Simulation summary

| crystal | symmetry | method | remark | result | measured |
|---|---|---|---|---|---|
| orthopyroxene-type MnGeO<sub>3</sub> | - | optB86b-vdW | - | a-axis length 5.474 angstrom; unit cell dimension b 19.380 angstrom; lattice constant c 9.241 angstrom | a = 5.477, b = 19.267, c = 9.248 Å (diffraction, on the paper's own axes) |
| delafossite CuGaO2 | R-3m | rev-vdW-DF2 | - | a-axis length 2.998 angstrom; lattice constant c 17.266 angstrom | a = 3.028, c = 17.112 Å (diffraction) |
| tetragonal Ni2TmB2C | I4/mmm, no. 139 | vdW-DF3-opt2 | - | a-axis length 3.475 angstrom; lattice constant c 10.443 angstrom | a = 3.49, c = 10.628 Å (5 K, 11B-enriched, neutron powder diffraction) |
| KEuPSe<sub>4</sub> | P2<sub>1</sub>/m, No. 11 | DFT (PBEsol) | - | a-axis length 6.695 angstrom; unit cell dimension b 6.817 angstrom; lattice constant c 9.066 angstrom; angle β between lattice vectors a and c 108.05 ° | a = 6.847, b = 6.952, c = 9.044 Å (crystal structure refinement, on the paper's own axes) |
| SrMgF4 | P21 | DFT (PBEsol) | - | a-axis length 7.506 angstrom; unit cell dimension b 16.865 angstrom; lattice constant c 7.782 angstrom; angle β between lattice vectors a and c 104.91 ° | - |
| RbPb<sub>2</sub>Cl<sub>5</sub> | P2<sub>1</sub>/c, No. 14 | r²SCANh | - | a-axis length 9.007 angstrom; unit cell dimension b 8.068 angstrom; lattice constant c 12.609 angstrom; angle β between lattice vectors a and c 90.16 ° | - |
| KEuGeS<sub>4</sub> | P2<sub>1</sub>, No. 4 | r2SCAN meta-GGA | - | a-axis length 6.669 angstrom; unit cell dimension b 6.751 angstrom; lattice constant c 8.628 angstrom; angle β between lattice vectors a and c 107.30 ° | - |
| Ni<sub>3</sub>TeO<sub>6</sub> | R3, No. 146 | HSE06+D3 | D3 may have made this false | a-axis length 5.076 angstrom; lattice constant c 13.680 angstrom | a = 5.106, c = 13.762 Å (295 K, X-ray powder diffraction) |
| Cu2SnS3 | Cc | HSE06+D3 | - | a-axis length 6.576 angstrom; unit cell dimension b 11.400 angstrom; lattice constant c 6.595 angstrom; angle β between lattice vectors a and c 109.53 ° | a = 6.65, b = 11.53, c = 6.66 Å (powder, on the paper's own axes) |
| rocksalt BaO | Fm-3m, No. 225 | r²SCANh | - | a-axis length 5.535 angstrom | a = 5.539 Å (NaCl type, 298 K) |
| orthorhombic PbHfO<sub>3</sub> | Pbam, No. 55 | DFT (PBE) | - | a-axis length 5.926 angstrom; unit cell dimension b 11.818 angstrom; lattice constant c 8.260 angstrom | a = 5.858, b = 11.722, c = 8.225 Å (diffraction, on the paper's own axes) |
| L12 NbRh<sub>3</sub> | - | PBE+D3 | - | a-axis length 3.853 angstrom | a = 3.865 Å (L1_2) |
| Cu3CdTi4O12 | Im-3 | revPBE | - | a-axis length 7.501 angstrom | a = 7.384 Å (ceramic) |
| V<sub>5</sub>Ge<sub>3</sub> | I4/mcm, No. 140 | vdW-DF2 | - | a-axis length 9.763 angstrom; lattice constant c 4.953 angstrom | a = 9.55, c = 4.83 Å (W5Si3 type) |
| Sr | Fm-3m | PBE0 | - | a-axis length 6.063 angstrom | a = 6.07 Å (fcc, 298 K) |
| Mn5Si3-type Zr<sub>5</sub>Si<sub>3</sub> | P6<sub>3</sub>/mcm, No. 193 | HSE06 hybrid DFT | - | a-axis length 7.971 angstrom; lattice constant c 5.549 angstrom | a = 7.87, c = 5.547 Å (Mn5Si3 type) |
| Y<sub>2</sub>C electride | - | MS2 | - | a-axis length 3.609 angstrom; lattice constant c 18.262 angstrom | a = 3.625, c = 17.964 Å (diffraction) |
| 1T-TiSe<sub>2</sub> | - | AM05 | - | a-axis length 3.470 angstrom; lattice constant c 6.338 angstrom | a = 3.533 Å |
| ferroelectric LiTaO<sub>3</sub> | R3c, No. 161 | rVV10 | - | a-axis length 5.187 angstrom; lattice constant c 13.960 angstrom | a = 5.154, c = 13.784 Å (298 K, melt Ta/Li ratio 1.000) |
| XA-type Fe<sub>2</sub>CoSi | - | r2SCAN meta-GGA | - | a-axis length 5.562 angstrom | a = 5.64 Å (polycrystal, 295 K, powder X-ray diffraction) |
| RbBi2 | Fd-3m | vdW-DF3-opt2 | - | a-axis length 9.555 angstrom | a = 9.601 Å (C15 Cu2Mg type) |
| W | - | r²SCAN+D3 | - | a-axis length 3.158 angstrom | a = 3.165 Å (cubic, 293 K, asymmetric X-ray film method) |
| vulcanite CuTe | Pmmn | rev-vdW-DF2 | - | a-axis length 3.215 angstrom; unit cell dimension b 4.000 angstrom; lattice constant c 7.060 angstrom | a = 3.15 Å (powder X-ray diffraction, on the paper's own axes) |
| ErPO4 | I41/amd | revPBE | - | a-axis length 6.984 angstrom; lattice constant c 6.036 angstrom | a = 6.863, c = 6.007 Å (zircon) |
| triclinic TlSbS<sub>2</sub> | - | PBE+D3 | - | a-axis length 6.097 angstrom; unit cell dimension b 6.321 angstrom; lattice constant c 11.758 angstrom; unit cell angle ∠(b, c) 102.30 °; angle β between lattice vectors a and c 97.33 °; interaxial angle gamma 104.65 ° | a = 6.123, b = 6.293, c = 11.838 Å (on the paper's own axes) |
| CrF<sub>3</sub> | R-3c, No. 167 | optB88-vdW | - | a-axis length 4.911 angstrom; lattice constant c 13.345 angstrom | a = 4.98, c = 13.22 Å (trigonal) |
| cubic Y2O3 | Ia-3 | DFT (PBE) | - | a-axis length 10.660 angstrom | a = 10.604 Å (cubic, X-ray diffraction) |
| Ba<sub>3</sub>Bi<sub>2</sub>TeO<sub>9</sub> | P-3c1, No. 165 | BLYP | - | a-axis length 6.334 angstrom; lattice constant c 15.255 angstrom | a = 6.183, c = 14.864 Å (diffraction) |
| brannerite-type MgV<sub>2</sub>O<sub>6</sub> | - | optB86b-vdW | - | a-axis length 9.328 angstrom; unit cell dimension b 3.466 angstrom; lattice constant c 6.737 angstrom; angle β between lattice vectors a and c 112.91 ° | a = 9.28, b = 3.501, c = 6.731 Å (powder, X-ray diffraction, on the paper's own axes) |
| D023 HfAl<sub>3</sub> | I4/mmm, No. 139 | HSE06 hybrid DFT | - | a-axis length 3.976 angstrom; lattice constant c 17.117 angstrom | a = 3.98 Å (ZrAl3 type (DO23), slightly Al-rich) |
| B1 NaBr | - | r²SCAN+rVV10 | - | a-axis length 5.897 angstrom | a = 5.95 Å (rock salt, X-ray diffraction) |
| orthorhombic PtSi | Pnma, No. 62 | optB88-vdW | - | a-axis length 5.709 angstrom; unit cell dimension b 3.642 angstrom; lattice constant c 5.995 angstrom | a = 5.61, b = 3.6, c = 5.95 Å (powder, X-ray diffraction, on the paper's own axes) |